When β-indium(II) selenide (-1% biaxial strain in the (0001) plane) is calculated with r2SCAN+D3(BJ), the volume is 29.3 Å³ per atom.

When Ba5Sb2OSe [P4/mmm] is calculated with r2SCAN, the volume is 37.3 Å³ per atom.

We ran PBEsol on Hf3Ge2 [P4/mbm] (at 10 GPa) and found that its volume is 17.2 Å³ per atom.

We ran PBEsol on PbLaAgSe3 [P21/m] and found that its volume is 27.1 Å³ per atom.

We ran MACE-MPA-0 (machine-learned potential) on MgGaB$_{4}$ [No. 71] and found that its volume is 9.5 Å³ per atom.

When In$_{4}$GaScP$_{6}$ [No. 25] is calculated with PET-OMAD-S (machine-learned potential), the volume is 24.5 Å³ per atom.

When Ti$_{3}$Fe$_{4}$Ga [No. 123] (+3% biaxial strain in the (001) plane) is calculated with r2SCAN, the volume is 12.9 Å³ per atom.

We ran PET-OMat-S (machine-learned potential) on MgFe6As4 [P-6m2] and found that its volume is 13.1 Å³ per atom.

We ran PET-MAD-S 1.6 (machine-learned potential) on SrCaZnS$_{3}$ [No. 63] and found that its volume is 23.3 Å³ per atom.

When PdInF6 [P-1] (+1.2% uniaxial strain along [100]) is calculated with r2SCAN, the volume is 13.7 Å³ per atom.

We ran PET-OMAD-S+D3(BJ) (machine-learned potential) on In$_{8}$AlGaP$_{6}$Sb$_{4}$ [No. 5] and found that its volume is 26.8 Å³ per atom.

We ran rev-vdW-DF2 on WSTe [P3m1] and found that its volume is 21.6 Å³ per atom.

When Rb$_{4}$AuI$_{2}$Cl [No. 10] is calculated with r2SCAN, the volume is 44.6 Å³ per atom.

We ran r2SCAN on WCoNi$_{2}$Ge$_{2}$ [No. 99] and found that its volume is 13.1 Å³ per atom.

We ran HISS on TiRhAuSn [F-43m] and found that its volume is 16.6 Å³ per atom.

In experiments on Mg4Nb2O9 (P-3c1), the volume is 10.79 Å³/atom (diffraction). We ran PBEsol on Mg$_{4}$Nb$_{2}$O$_{9}$ [No. 150] (P321 order with 50% unlike pairs) and found that its volume is 11.1 Å³ per atom.